First-principles data

| compound | space group | case | method | remark | result | measured |
|---|---|---|---|---|---|---|
| MgTiRhTl | F$\bar{4}$3m, No. 216 | - | DFT (LDA) | - | softest optical mode frequency at q = 0 (negative if unstable) 150.2 cm⁻¹; n$_{e}$ − n$_{o}$ 0.000 | - |
| NbVCo2Sb2 | P-4m2 | - | rSCAN | - | D(E) averaged from about 0.2 eV below to about 0.2 eV above E$_{F}$ 0.600 states/eV per atom; near-E$_{F}$ spin polarization 96.87 %; largest local spin magnetic moment μ$_{spin}$ 2.096 μB | - |
| gallium vanadate (GaVO$_{4}$) | Cmcm, No. 63 | - | DFT (r2SCAN) | doubtful | average electron effective mass 3.37 m_e | - |
| SrCaZnGa | Amm2, No. 38 | - | DFT (LDA) | - | mean atomic volume 25.5 Å^3/atom | - |
| BeCd3S2Se2 | R3m | - | DFT-PBEsol | doubtful | low-frequency dielectric constant 10.2 | - |
| ZrTi$_{4}$VN$_{6}$ | R3, No. 146 | - | DFT-PBEsol | - | mean atomic volume 9.6 Å^3/atom | - |
| MgPb$_{2}$Sn$_{2}$S$_{5}$ | R3m, No. 160 | - | DFT-PBEsol | - | cell length a 4.025 Å; lattice parameter c 49.85 Å; density ρ 5.957 g/cc; average distance from each atom to its closest neighbor 2.820 Å | - |
| Ba$_{3}$As$_{2}$O$_{8}$ | R$\bar{3}$m, No. 166 | - | r2SCAN+D3(BJ) | - | mean atomic volume 15.6 Å^3/atom | volume = 15.63 Å³/atom (diffraction) |
| LiInRuH6 | #149 | - | DFT-PBEsol | - | softest optical mode frequency at q = 0 (negative if unstable) 66.72 cm⁻¹; ε$_{∞}$ (isotropic average) 5.498; mean long-wavelength refractive index 2.345; n$_{e}$ − n$_{o}$ -0.544 | - |
| Hg$_{4}$Si$_{3}$GeSe$_{4}$ | Cm, No. 8 | - | DFT-PBEsol | - | highest Γ-point phonon frequency of the simulation cell 291.6 cm⁻¹ | - |
| ZrSe | P4/nmm, No. 129 | in the unit cell of ZrS | DFT-PBEsol | - | average distance from each atom to its closest neighbor 2.642 Å; average Se-site bond length (6 nearest neighbors) 2.661 Å | - |
| lanthanum ditelluride (LaTe$_{2}$) | C2/m, No. 12 | - | DFT-PBEsol | doubtful | low-frequency dielectric constant 27.0 | - |
| MgHgS$_{2}$ | R$\bar{3}$m, No. 166 | under biaxial strain of -0.5% in the (0001) plane | DFT (r2SCAN) | - | total energy per atom referenced to zero strain 0.289 meV atom⁻¹; average in-plane stress (σ$_{xx}$ + σ$_{yy}$)/2 (tensile > 0) -0.390 GPa | - |
| AlZr$_{4}$InC$_{2}$ | P$\bar{6}$m2, No. 187 | - | hybrid DFT (HSE06) | without LO-TO splitting | highest optical phonon frequency at Γ 587 cm⁻¹ | - |
| half-Heusler MgCuSb | - | - | PET-OMAD-S (machine-learned potential) | - | mean atomic volume 19.5 Å^3/atom | volume = 19.55 Å³/atom (diffraction) |
| Zn$_{2}$TaN$_{3}$ | Cmc2$_{1}$, No. 36 | - | MN12-SX | - | calculated lowest direct bandgap 3.620 eV | - |
| Cu$_{2}$GeS$_{2}$Se | Imm2, No. 44 | under biaxial strain of +0.5% in the (001) plane | MACE-MPA-0 (machine-learned potential) | - | softest optical mode frequency at q = 0 (negative if unstable) 65.74 cm⁻¹ | - |
| Ta$_{5}$W | P4/mmm, No. 123 | - | DFT (r2SCAN) | - | D(E) averaged from about 0.2 eV below to about 0.2 eV above E$_{F}$ 1.105 states/eV per atom | - |
| WFeCoSi | F$\bar{4}$3m, No. 216 | - | PBEsol+SOC | - | D(E) averaged from about 0.2 eV below to about 0.2 eV above E$_{F}$ 0.974 states/eV per atom; largest local spin magnetic moment μ$_{spin}$ 1.237 μB; highest atom-resolved orbital moment m$_{L}$ in absolute value 0.063 μB | - |
| Si$_{6}$GeC$_{5}$ | P31m, No. 157 | - | RPA@r2SCAN | - | formation energy -0.06 eV per atom | - |
| β-cristobalite silicon dioxide | I$\bar{4}$2d, No. 122 | +4.5% biaxial (110) strain at constant perpendicular cell length | Tersoff (force field) | - | softest optical mode frequency at q = 0 (negative if unstable) 131.7 cm⁻¹ | - |
| La3In2Ga | P-3m1 | -0.75% uniaxial strain along [11-20] | mBEEF | - | D(E) averaged from about 0.2 eV below to about 0.2 eV above E$_{F}$ 0.570 states/eV per atom | - |
| SrCaPb2TeSeS2 | #6 | - | DFT (LDA) | - | hole eff. mass (directional harmonic avg.) 0.291 m_e | - |
| CsAlSi | P63/mmc | - | PET-OMAD-S (machine-learned potential) | - | elastic stiffness coefficient c$_{44}$ 11.28 GPa; Poisson's ratio from the Hill-averaged bulk and shear moduli 0.228; longitudinal sound velocity v$_{l}$ (polycrystalline) 4.125 km s⁻¹; v$_{t}$ (polycrystal) 2.448 km s⁻¹; elastic Debye temperature θ$_{D}$ 254.9 K | - |